CuBiCl4 [C2/m] | optB88-vdW (remark: doubtful) | orientationally averaged effective hole mass (harmonic average) 2.316 m_e
SrZrO3 [Imma, #74] | PBEsol0 | calculated band-gap energy 5.8 eV
BiSb3Se4Te2 [R3m, #160] | rSCAN (remark: doubtful: it includes the strain energy of another functional's geometry) | formation energy from the elements -0.3 eV atom⁻¹
AuSbO2 [R-3m, #166], at a pressure of 10 GPa | LDA (remark: doubtful) | density of states within about 0.2 eV of the Fermi energy 0.082 states/eV per atom
Cu2MnSnS4 [I-4] | GGA-PBE | calculated band-gap energy 0.0 eV; vs experiment: Cu2MnSnS4 (stannite, I-42m): band gap = 1.59 eV (direct)
InGa5PAs5 [Cm, #8] | PBE+D3(BJ) (remark: doubtful: it includes the strain energy of another functional's geometry) | formation energy from the elements -0.3 eV atom⁻¹
Sb [Im-3m, #229] | PET-OMAD-S (machine-learned potential) | volume per atom 26 Å³ per atom; vs experiment: Sb (R-3m): volume = 29.99 Å³/atom (78 K, diffraction)
Rh2Cu3Al3 [P-6m2, #187] | SevenNet-l3i5 (machine-learned potential) | C44 15.18 GPa
Au3Cu [Pm-3m, #221], ε_[001] = -1%, uniaxial | GGA-PBEsol | min. optical phonon freq. at Γ (imag. as negative) 86.31 cm⁻¹
3R-MoSSe [R3m, #160] | optB88-vdW | volume per atom 20 Å³ per atom
Pb2NbZrO6 [P4/mmm], on the lattice of Pb2NbTiO6 | SevenNet-l3i5 (machine-learned potential) | min. optical phonon freq. at Γ (imag. as negative) -107.4 cm⁻¹
In5P2As3 [R3m, #160] | HSEsol | calculated minimum direct energy gap 0.611 eV; vs experiment: In5P2As3 (alloy, F-43m): band gap = 0.79 eV (film, 77 K, photoluminescence)